DFT results

N12-SX run on BaZnO2 in Cmcm finished: theoretical band gap = 3.95 eV
DFT-PBEsol run on CSi3 in P3m1 finished: formation energy = 0.28 eV per atom
r²SCAN+D3(BJ)-ATM run on CsI3Zn in Cmc2_1, under 3 GPa finished: mean electronic relative permittivity = 4.056, long-wavelength refractive index (mean over directions) = 2.014
DFT-PBEsol run on GeZr2 in I4/mcm finished: elastic constant C33 = 243.5 GPa, elastic constant C44 = 110.2 GPa, Drude plasma energy (mean over directions) = 3.637 eV, Drude plasma energy (in the basal plane) = 2.906 eV, Drude plasma energy (along c) = 4.775 eV, resistivity times mean free path, ρλ (mean over directions) = 18.21 10⁻¹⁶ Ω m²
WC run on MgRh5 in R32, (0001) plane strained biaxially by +2.4%, remaining dimensions unchanged finished: density of states within about 0.2 eV of the Fermi level = 1.532 states/eV per atom
DFT-HSE06 run on Ba4SbI5 in C2/m finished: electron effective mass = 0.49 electron masses
DFT-r2SCAN run on Au2InSb in Pm, -1.5% axial strain in the [010] direction finished: volume = 22.1 Å³ per atom
SevenNet-0 (machine-learned potential) run on Cu3Mg2Ni in R-3m finished: bulk modulus = 105 GPa
DFT-PBEsol run on Mg2Pb2PAs3 in C2 finished: bulk modulus = 47 GPa
HISS run on CN4Si2 in Aea2, -2.4% axial strain in the [100] direction finished: volume = 12.8 Å³ per atom
MVS run on LuGa2N3 in Imm2, on the lattice of LuAl2N3 finished: theoretical band gap = 2.61 eV
DFT-HSE06 run on BaGe2PtSn in I4mm finished: density of states within about 0.2 eV of the Fermi level = 0.307 states/eV per atom
AM05 run on SnTa3 in P4/mmm finished: volume = 18.1 Å³ per atom; vs lab value: SnTa3 (Pm-3n): volume 18.36 Å³/atom (diffraction)
DFT-r2SCAN run on SSe3Zn4 in P-4m2 (remark: without LO-TO splitting) finished: highest zone-center phonon = 301 cm⁻¹
HSE12s run on AlMgY2 in P4/mmm finished: elastic constant C13 = 43.24 GPa, elastic constant C33 = 73.71 GPa, elastic constant C44 = 61.98 GPa, Poisson's ratio (Hill average) = 0.222, longitudinal speed of sound in a polycrystal = 5.248 km/s, transverse speed of sound in a polycrystal = 3.139 km/s
DFT-HSE06 run on Ruddlesden-Popper Ba2SnO4 in I4/mmm finished: lattice constant a = 4.155 Å, lattice constant c = 13.26 Å, density = 6.636 g/cm³, mean distance to the nearest neighbour = 2.229 Å, shortest distance from O to its first shell of neighbours = 2.061 Å, longest distance from O to its first shell of neighbours = 2.077 Å; vs lab value: a = 4.13, c = 13.27 Å; Ba2SnO4 (I4/mmm): density 6.4 g/cm³ (nanostructure, experimental, nanocrystalline powder, hydrostatic in toluene)